Computed values

compound; symmetry; case; method; remark; result; observed
Sn₄S₂SeTe; -; 2D sheet; DFT-PBEsol; -; electron affinity 3.36 eV; -
NiAg; R3̄m; biaxially strained by +2% in the (112̄0) plane; SevenNet-l3i5 (machine-learned potential); -; volume 15.0 Å³ per atom; -
La4Fe3O10; I4/mmm; -; MACE-MPA-0 (machine-learned potential); -; lowest optical phonon at the zone centre (negative if imaginary) -87.44 cm⁻¹; -
rock-salt germanium selenide; Fm3̄m; -; DFT-HSE06; -; computed band gap 0.23 eV; GeSe (Pnma): band gap = 1.0 eV (single crystal, optical absorption)
GeSi₂C₂Sn; Imm2; -0.5% uniaxial strain parallel to [010]; MACE-MPA-0 (machine-learned potential); -; "energy relative to the unstrained cell 0.112 meV/atom; uniaxial stress, positive in tension -0.500 GPa"; -
Fe₃Ni₅; Pmm2; -; PW91; -; "density of states within about 0.2 eV of the Fermi level 0.991 states/eV per atom; spin polarisation near the Fermi level -64.19 %; largest spin moment on one atom 2.696 μB"; -
ordered PbS₀.₂₅Se₀.₇₅; Pmm2; -; rev-vdW-DF2; -; volume 28.7 Å³ per atom; -
FeCoNi6; P4/mmm; -; DFT-PBE; doubtful: it includes the strain energy of another functional's geometry; energy of formation -0.01 eV per atom; -
TiSSe; P6₃mc; -; rev-vdW-DF2; -; volume 20.7 Å³ per atom; -
GeSi3C4; Pmm2; at 2 GPa; r²SCAN+rVV10; -; "lattice constant a 2.589 Å; lattice constant b 2.834 Å; lattice constant c 12.06 Å; density 3.845 g/cm³; mean distance to the nearest neighbour 1.864 Å; shortest distance from C to its first shell of neighbours 1.551 Å"; -
LaH2F; P6/mmm; -2% uniaxial strain along [11-20]; DFT-r2SCAN; -; computed smallest direct gap 2.839 eV; -
ordered In₀.₆Ga₀.₄N; R3̄m; -; DFT-PBE; doubtful: the gap is so narrow that the bands may be inverted; hole mass (harmonic mean over directions) 0.649 m_e; -
marcasite FeS2; Pnnm; -; GW (G₀W₀@PBE); -; computed band gap 0.52 eV; -
SnZrO₃; Pm3̄m; -; SCAN; -; mean electron mass 0.26 electron masses; -
ordered W₀.₅Mo₀.₅Se₂; -; 2D sheet; DFT-PBE; -; computed smallest direct gap 1.460 eV; -
MnFeNi₆; Cmmm; -; DFT-PBE; -; "density of states within about 0.4 eV of the Fermi level 0.811 states/eV per atom; spin polarisation near the Fermi level -20.35 %; largest spin moment on one atom 3.212 μB"; -